{"formula": "rhombohedral ScRbS2", "sg": "R-3m, No. 166", "xc": "an independent-particle absorption spectrum (r2SCAN, shifted to HSE06's gap)", "Δn at 589 nm": 0.161, "n at 589 nm": 2.36, "computed absorption onset relative to the band gap [eV]": 0.89}
{"formula": "rhombohedral Nb4ErC5", "sg": "R-3m, No. 166", "xc": "DFT-PBEsol", "logarithmic average phonon frequency ω_log [meV]": 28.5, "intrinsic London penetration depth [nm]": 56, "clean-limit coherence length [nm]": 43, "relative spread of the superconducting gap Δk across the Fermi surface [%]": 39, "λ⟨ω²⟩ [meV²]": 1241}
{"formula": "SrAu2", "sg": "P6/mmm", "xc": "r2SCAN+rVV10", "atomic volume [A^3/atom]": 25, "expt.": "SrAu2 (Imma): volume = 24.15 Å³/atom (diffraction)"}
{"formula": "monoclinic SbS2", "sg": "C2/m, No. 12", "xc": "DFT-r2SCAN", "net spin moment [μB/atom]": 0.0}
{"formula": "rhombohedral W3Sr2Rb2O12", "sg": "R-3, No. 148", "xc": "DFT-r2SCAN", "remark": "without LO-TO splitting", "highest phonon wavenumber at q = 0 (without LO–TO splitting) [cm-1]": 914}
{"formula": "trigonal WTeO6", "sg": "P312, No. 149", "xc": "DFT-r2SCAN", "crystallographic density Dx [g/cm³]": 7.51, "E_compound − E_competing phases [meV/atom]": 72, "cohesive energy Ec [eV/atom]": 4.96}
{"formula": "tetragonal GaCuCl4", "sg": "P-42c, No. 112", "xc": "r2SCAN+rVV10 with independent particles and HSE06's gap", "independent-particle electronic dielectric constant": 3.26, "Abbe number (νd)": 32.8, "variation of the optical absorption onset with polarisation [eV]": 0.02, "absorption coefficient at 589 nm [per μm]": 0.00}
{"formula": "ε-InSe", "sg": "P-6m2", "xc": "DD-r2SCANH with spin-orbit coupling", "difference between the lowest direct and fundamental band gaps (E_dir − Eg) in DD-r2SCANH [eV]": 0.00}
{"formula": "hexagonal CdPdRa", "sg": "P-62m, No. 189", "xc": "isotropic Eliashberg theory in PBEsol", "isotropic Eliashberg Tc [K]": 0.0}
{"formula": "rock salt NiO", "xc": "a learned potential, Reuss's bound at 300 K, on a structure that the potential relaxed and DFT didn't", "MLFF Reuss bound on the bulk modulus at T = 300 K [GPa]": 206.2, "expt.": "bulk modulus = 205 GPa (bunsenite, single crystal, 298 K, adiabatic)"}
{"formula": "CsAcGeSe4", "sg": "P21", "xc": "DFT-r2SCAN", "net spin moment [μB/atom]": 0.0}
{"formula": "LiPtAs", "sg": "F-43m", "xc": "DFT-r2SCAN", "crystallographic density Dx [g/cm³]": 9.27, "E_compound − E_competing phases [meV/atom]": 145, "cohesive energy Ec [eV/atom]": 3.92, "electronic density of states at the Fermi level N(EF) [per eV per atom]": 0.48}